[G0W0 with the Bethe-Salpeter equation (from r2SCAN)] cesium iodate (R3m): calculated optical gap by G0W0 and the Bethe-Salpeter equation = 4.80 eV, energy of the lowest direct exciton by G0W0 and the Bethe-Salpeter equation = 4.80 eV, calculated binding energy of the exciton that the optical gap counts = 0.70 eV; vs expt.: band gap 4.2 eV (powder)
[G0W0 with the Wannier-Mott model (from r2SCAN)] Al1 Ba1 In1 Te4 (P4/nbm) (remark: estimated for the indirect exciton, with the direct one at 2.26 eV, and with the binding by the Wannier-Mott model): calculated optical gap by G0W0 and the Bethe-Salpeter equation = 2.11 eV
[G0W0 with the Bethe-Salpeter equation (from r2SCAN)] ilmenite magnesium metastannate (remark: estimated for the indirect exciton, with the direct one at 5.25 eV): calculated optical gap by G0W0 and the Bethe-Salpeter equation = 5.04 eV; vs expt.: MgSnO3 (phase not stated): optical gap 3.38 eV (film, direct allowed, spray-deposited from 1:1 Mg:Sn solution, annealed at 500 C, Tauc plot)
[G0W0 with the Bethe-Salpeter equation (from r2SCAN)] Al1 Ge1 O5 Y1 (Pbam): calculated optical gap by G0W0 and the Bethe-Salpeter equation = 6.40 eV, energy of the lowest direct exciton by G0W0 and the Bethe-Salpeter equation = 6.40 eV, calculated binding energy of the exciton that the optical gap counts = 0.49 eV
[G0W0 with the Wannier-Mott model (from r2SCAN)] Ag2 Ga1 In1 Te4 (I-4) (remark: with the binding by the Wannier-Mott model): calculated optical gap by G0W0 and the Bethe-Salpeter equation = 1.11 eV, energy of the lowest direct exciton by G0W0 and the Bethe-Salpeter equation = 1.11 eV; vs expt.: AgGa0.5In0.5Te2 (alloy, I-42d): band gap 1.12 eV (film, 295 K, optical absorption edge)
[G0W0 with the Bethe-Salpeter equation (from r2SCAN)] Al4 S7 Zn1 (Pmn2_1) (remark: estimated for the indirect exciton, with the direct one at 4.65 eV): calculated optical gap by G0W0 and the Bethe-Salpeter equation = 4.55 eV
[G0W0 with the Bethe-Salpeter equation (from r2SCAN)] double perovskite Ba2ScNbO6: calculated optical gap by G0W0 and the Bethe-Salpeter equation = 4.07 eV, energy of the lowest direct exciton by G0W0 and the Bethe-Salpeter equation = 4.07 eV, calculated binding energy of the exciton that the optical gap counts = 0.57 eV
[G0W0 with the Wannier-Mott model (from r2SCAN)] ordered In0.25Al0.75As (P-43m) (remark: with the binding by the Wannier-Mott model): calculated optical gap by G0W0 and the Bethe-Salpeter equation = 2.43 eV, energy of the lowest direct exciton by G0W0 and the Bethe-Salpeter equation = 2.43 eV
[G0W0 with the Bethe-Salpeter equation (from r2SCAN)] CdC6H9N9·3H2O (Cc): calculated optical gap by G0W0 and the Bethe-Salpeter equation = 5.89 eV, energy of the lowest direct exciton by G0W0 and the Bethe-Salpeter equation = 5.91 eV, calculated binding energy of the exciton that the optical gap counts = 1.85 eV
[G0W0 with the Wannier-Mott model (from r2SCAN)] RbZn4P3 (P4/mmm) (remark: with the binding by the Wannier-Mott model): calculated optical gap by G0W0 and the Bethe-Salpeter equation = 1.03 eV
[G0W0 with the Bethe-Salpeter equation (from r2SCAN)] cation-ordered wurtzite Zn3WN4 (remark: estimated for the indirect exciton, with the direct one at 3.78 eV): calculated optical gap by G0W0 and the Bethe-Salpeter equation = 3.53 eV; vs expt.: band gap 4.0 eV (powder, diffuse reflectance)
[G0W0 with the Bethe-Salpeter equation (from r2SCAN)] potassium tetrathionate (Cc): calculated optical gap by G0W0 and the Bethe-Salpeter equation = 4.27 eV, energy of the lowest direct exciton by G0W0 and the Bethe-Salpeter equation = 4.30 eV, calculated binding energy of the exciton that the optical gap counts = 2.28 eV
[G0W0 with the Bethe-Salpeter equation (from r2SCAN)] YHfF7 (P21): calculated optical gap by G0W0 and the Bethe-Salpeter equation = 9.51 eV, energy of the lowest direct exciton by G0W0 and the Bethe-Salpeter equation = 9.56 eV, calculated binding energy of the exciton that the optical gap counts = 2.19 eV
[G0W0 with the Bethe-Salpeter equation (from r2SCAN)] Li2 S4 Sn1 Zn1 (Pc): calculated optical gap by G0W0 and the Bethe-Salpeter equation = 3.77 eV, energy of the lowest direct exciton by G0W0 and the Bethe-Salpeter equation = 3.77 eV, calculated binding energy of the exciton that the optical gap counts = 0.26 eV; vs expt.: band gap 2.87 eV (powder, diffuse reflectance)
[G0W0 with the Bethe-Salpeter equation (from r2SCAN)] Bi1 Ca1 La1 O6 Sr1 (Pc) (remark: estimated for the indirect exciton, with the direct one at 3.88 eV): calculated optical gap by G0W0 and the Bethe-Salpeter equation = 3.65 eV
[G0W0 with the Wannier-Mott model (from r2SCAN)] HgCd3S4 (P-43m) (remark: with the binding by the Wannier-Mott model): calculated optical gap by G0W0 and the Bethe-Salpeter equation = 1.74 eV, energy of the lowest direct exciton by G0W0 and the Bethe-Salpeter equation = 1.74 eV